r²SCANh predicts that Mg₃SSeTe [Cm] has a calculated bandgap energy of 3.09 eV.
PBEsol gives MgTeO₄ [I4̄] an elastic stiffness c33 of 13.59 GPa, an elastic stiffness c44 of 4.36 GPa, a polycrystalline Poisson's ratio ν (Hill average) of 0.261, a polycrystalline P-wave velocity of 2.533 km s⁻¹, a polycrystalline transverse sound velocity of 1.440 km s⁻¹ and a θD from elastic constants of 170.0 K.
PBEsol gives Al₂InScN₄ [P2/m] (at 6 GPa) (remark: without LO-TO splitting) a top zone-centre optical mode of 680 cm^-1.
MACE-MPA-0 (machine-learned potential) gives Ru₂Mo₃Cr [R3̄m] (-1.2% biaxial strain in the (11-20) plane) a lowest ω_opt(Γ) (< 0 if imaginary) of 74.16 cm^-1.
PET-MAD-S 1.6+D3(BJ) (machine-learned potential) predicts that Cd₂MgF₆ [P3̄1m] has a bulk elastic modulus of 91 GPa.
vdW-DF2 predicts that Al₄YSr [F4̄3m] has a density of states N(E) averaged over approximately EF ± 0.4 eV of 0.554 states/eV per atom.
optB86b-vdW gives D019 Co₃Mo a net magnetic moment μ of 0.23 Bohr magnetons per atom.
HSE06 gives 4H-ZnS [P63mc] (-1% uniaxial strain along [0001]) a calculated minimum direct band gap of 3.335 eV, an E_strain of 0.528 meV atom⁻¹ and a uniaxial stress (tension positive) of -0.517 GPa. In experiments on unstrained ZnS (4H, P63mc), the band gap is 3.85 eV.
r2SCAN gives tilasite (MgCaAsO₄F) (at 12 GPa) a volume per atom of 10.9 A^3/atom. Experiment gives MgCaAsO4F (C2/c) at ambient pressure a volume of 12.11 Å³/atom (diffraction).
PBEsol0 predicts that HfO2 [Pca21] has a calculated bandgap energy of 6.83 eV. Measurements on HfO2 (phase not stated) find a band gap of 5.65 eV (indirect).
r²SCAN+D3(BJ) gives NiAs-type magnesium selenide [P6₃/mmc] (-1.5% biaxial strain in the (0001) plane) an E_strain of 4.849 meV atom⁻¹ and a mean in-plane stress (negative in compression) of -2.610 GPa.
HSE06 predicts that Cd₂SSe [I4₁/amd] (at 2 GPa) has a calculated minimum direct band gap of 1.561 eV.